When AuBiTe2 (R-3m) is calculated with HSE12, the lowest optical phonon at the zone centre (negative if imaginary) is 31.08 cm⁻¹.
When GeO (Pmn2_1) is calculated with evGW@r2SCAN, the computed smallest direct gap is 2.926 eV.
When NaBaSb (P4/nmm) is calculated with DFT-r2SCAN, the density is 4.388 g/cm³, the mean distance to the nearest neighbour is 3.336 Å, the lattice constant a is 5.042 Å, the lattice constant c is 8.398 Å and the mean distance from the Sb site to its 9 nearest neighbours is 3.455 Å.
We ran PBEsol+SOC on KFePb2O6 (R3) (remark: not the ground state) and found that its density of states within about 0.2 eV of the Fermi level is 0.175 states/eV per atom, its largest spin moment on one atom is 2.146 μB and its largest orbital moment on one atom, in size is 0.005 μB.
We ran DFT-r2SCAN on V2MoO8 (Cmm2) (+2% biaxial strain in the (001) plane) and found that its energy relative to the unstrained cell is 11.08 meV/atom and its mean in-plane stress, positive in tension is 6.901 GPa.
When zinc-blende SiGe is calculated with GFN1-xTB (tight binding), the volume is 23.1 Å³/atom.
Measurements on unstrained MgSe (zincblende, F-43m) find a band gap of 4.0 eV. When NiAs-type MgSe (P63/mmc) (-0.75% biaxial strain in the (0001) plane) is calculated with HSE12, the computed band gap is 3.62 eV.
We ran DFT-HSE06 on MgAg2Al2 (C2/m) and found that its lowest optical phonon at the zone centre (negative if imaginary) is 67.04 cm⁻¹.
We ran DFT-PBEsol on Nb2VZn (P4/mmm) (remark: without LO-TO splitting) and found that its highest zone-center phonon is 268 cm-1.
We ran DFT (LDA) on V6MoRh (Cmmm) and found that its volume is 12.9 Å³/atom.
We ran DFT-PBEsol on In2Ga5P4As3 (Cm) and found that its formation energy is -0.30 eV/atom.
We ran DFT-PBEsol on TiMnPt2 (I4/mmm) and found that its density of states within about 0.4 eV of the Fermi level is 0.766 states/eV per atom, its spin polarisation near the Fermi level is -32.03 %, its highest zone-centre vibration of the computed cell is 266.2 cm⁻¹ and its largest spin moment on one atom is 3.278 μB.
When Rb3TaSeTe3 (R3m) is calculated with mBJ, the electron effective mass is 1.31 m_e.
We ran PET-OMAD-S (machine-learned potential) on W2NbIr (Ama2) and found that its volume is 15.8 Å³/atom.
When Ga4PSb3 (Cmmm) is calculated with DFT-HSE06, the density of states within about 0.2 eV of the Fermi level is 0.429 states/eV per atom.
We ran DFT-r2SCAN on Sc3In3GaN7 (R3m) and found that its computed smallest direct gap is 1.354 eV.
We ran DFT-HSE06 on IrAlO4 (I4_1md) and found that its computed band gap is 0.00 eV.
We ran DFT-HSE06 on MgSeS (Cm) and found that its volume is 22.6 Å³/atom.
As measured, unstrained NbSe2 (P63/mmc) has a volume of 21.44 Å³/atom (diffraction). We ran r2SCAN+D3(BJ) on 2H-NbSe2 (+3% biaxial strain in the (0001) plane) and found that its volume is 23.3 Å³/atom.
When Ti3Mo2 (R-3m) is calculated with HISS, the computed band gap is 0.00 eV.
We ran DFT-PBEsol on Al6P5As (P3m1) and found that its hole mass (harmonic mean over directions) is 0.381 m_e, its shear modulus (Hill average) is 44.41 GPa, its Young's modulus (Hill average) is 113.3 GPa, its elastic constant C11 is 152.2 GPa and its elastic constant C12 is 55.03 GPa.
When PbSi3 (Fmm2) (on the lattice of SnSi3) is calculated with DFT-r2SCAN, the mean distance to the nearest neighbour is 2.399 Å and the mean distance from the Pb site to its 4 nearest neighbours is 2.621 Å.
When NbSiAs (P4/nmm) (on the lattice of NbSiSb) is calculated with PBEsol+SOC, the density of states within about 0.2 eV of the Fermi level is 0.263 states/eV per atom.
We ran MACE-MPA-0 (machine-learned potential) on BaPb2O3 (C2/c) and found that its bulk modulus is 33 GPa.
When Ba2SrNa (Cmm2) (on the lattice of Ba2SrCa) is calculated with r2SCAN+SOC, the density of states within about 0.2 eV of the Fermi level is 1.074 states/eV per atom.
We ran r2SCAN+D3(BJ)-ATM on LiAgTa2O6 (R3) (remark: doubtful) and found that its hole mass (harmonic mean over directions) is 1.869 m_e.
We ran DFT-HSE06 on stannite CuZn2GaSe4 (I-42m) and found that its computed band gap is 1.76 eV.
We ran DFT-PBEsol on TaPd2 (Immm) (+3.6% biaxial strain in the (001) plane) and found that its mean Fermi velocity is 4.871 10⁵ m/s, its energy relative to the unstrained cell is 46.31 meV/atom and its mean in-plane stress, positive in tension is 12.86 GPa.
We ran DFT-r2SCAN on Zn2Hg4Se5Te (P3m1) (+3% biaxial strain in the (10-10) plane) and found that its volume is 28.9 Å³/atom.
When δ-AuSn (P6_3/mmc) (+1% uniaxial strain along [0001]) is calculated with PET-MAD-S 1.6 (machine-learned potential) (remark: without LO-TO splitting), the highest zone-center phonon is 153 cm-1.
We ran DFT-r2SCAN on Hg4Zn2S3Se3 (P3m1) (-0.75% biaxial strain in the (0001) plane) and found that its lattice constant a is 4.100 Å, its lattice constant c is 20.78 Å, its density is 6.951 g/cm³, its mean distance to the nearest neighbour is 2.496 Å, its shortest distance from S to its first shell of neighbours is 2.320 Å and its longest distance from S to its first shell of neighbours is 2.559 Å.
We ran DFT-PBEsol on RuPtNiSi3 (R3m) and found that its lowest optical phonon at the zone centre (negative if imaginary) is 87.93 cm⁻¹.